Computed values

With HSE06, we obtain for rhombohedral TiHfCN (R3m, #160) a calculated band gap of 0.00 eV. Calculations on orthorhombic Cd3MgS2Se2 (Fmm2, #42) with LDA yield a calculated smallest direct gap of 0.977 eV. With TASK, we obtain for rhombohedral LuBa2SbO6 (R-3m, #166) (lattice fixed to that of Ba2LuBiO6) a calculated band gap of 4.68 eV. Calculations on AlGa2PAs2 (I-4m2) (+3% uniaxial strain along [100], other dimensions held) with BLYP yield a calculated band gap of 0.91 eV. Calculations on rhombohedral nickel oxide (NiO) (R-3m, #166) (uniaxial [1-100] strain of -3%) with r2SCAN yield a calculated band gap of 2.34 eV. Measurements on unstrained NiO (R-3m) find a band gap of 4.0 eV (powder, O K-edge x-ray emission and absorption). With PET-OMat-S (machine-learned potential), we obtain for tetragonal AlB2N3 (P-4m2, #115) a volume of 7.4 Å³/atom. With PBEsol, we obtain for low-cristobalite AlPO4 (C2221) (remark: without LO-TO splitting) a highest zone-center phonon frequency of 1205 cm-1. Calculations on GaAl3N2P2 (Pm) with PBEsol yield a lowest optical phonon at the zone centre (negative if imaginary) of 112.9 cm⁻¹.